DFT results

| formula | space group | system | measured | theory | volume per atom [Å³ per atom] |
|---|---|---|---|---|---|
| BaMo0.7Sn0.3(PO4)2 | P-1, no. 2 | random solid solution | - | r2SCAN+U | 14.2 |
| YNiGe2 | Cmcm, no. 63 | - | - | DFT (r2SCAN) | 17.6 |
| CaCu5-type YCo5 | - | - | volume = 14.06 Å³/atom (diffraction) | DFT (r2SCAN) | 13.8 |
| GexSr1−xTe (x = 0.257) | Fm-3m, no. 225 | random solid solution | - | r2SCAN+rVV10 | 35.1 |
| diindium trisulfide | I41/amd, no. 141 | - | volume = 23.49 Å³/atom (293 K, diffraction) | DFT (r2SCAN) | 24.1 |
| V3SCl7 | Cm, no. 8 | - | - | r2SCAN+U+rVV10 | 21.9 |
| HfxZr1−xSiO4 (x = 0.625) | I41/amd, no. 141 | random solid solution | - | DFT (r2SCAN) | 10.8 |
| double perovskite Sr2CaMoO6 | - | - | volume = 13.79 Å³/atom (diffraction) | DFT (r2SCAN) | 13.8 |
| PbSe1−xSx (x = 0.378) | Fm-3m, no. 225 | random solid solution | - | r2SCAN+rVV10 | 27.9 |
| Cu2Sb2Se5 | C2/m, no. 12 | - | - | r2SCAN+rVV10 | 24.5 |
| LaTixSc1−xO3 (x = 0.125) | Pnma, no. 62 | random solid solution | - | r2SCAN+U | 13.2 |
| MgxZn1−xSiP2 (x = 0.875) | I-42d, no. 122 | random solid solution | - | DFT (r2SCAN) | 20.6 |
| ZnGaAlO4 | Imma, no. 74 | - | - | DFT (r2SCAN) | 9.9 |
| monocalcium dialuminate | C2/c, no. 15 | - | volume = 12.43 Å³/atom (diffraction) | DFT (r2SCAN) | 12.4 |
| AgIn0.25Bi0.75Se2 | R-3m | random alloy | - | DFT (r2SCAN) | 24.2 |
| ZrNi4In | F-43m, no. 216 | - | - | DFT (r2SCAN) | 13.5 |
| (ZnxMg1−x)2PN3 (x = 0.75) | Cmc21, no. 36 | random solid solution | - | DFT (r2SCAN) | 10.5 |
| Sc2Te | Pnma, no. 62 | - | - | DFT (r2SCAN) | 23.7 |
| GdxY1−xAlO3 (x = 0.75) | Pnma, no. 62 | random solid solution | - | DFT (r2SCAN) | 10.3 |
| Bi2Ge0.25Mn0.75Te4 | R-3m | random alloy | - | r2SCAN+rVV10 | 32.0 |
| Sr2Cu2CoO2S2 | I4/mmm, no. 139 | - | volume = 15.68 Å³/atom (diffraction) | DFT (r2SCAN) | 15.7 |
| YVxAl1−xO3 (x = 0.625) | Pnma, no. 62 | random solid solution | - | r2SCAN+U | 10.9 |
| BaPdSi3 | I4mm | - | - | DFT (r2SCAN) | 19.9 |
| V2.25Fe0.75Se4 | C2/m, no. 12 | random solid solution | - | DFT (r2SCAN) | 19.4 |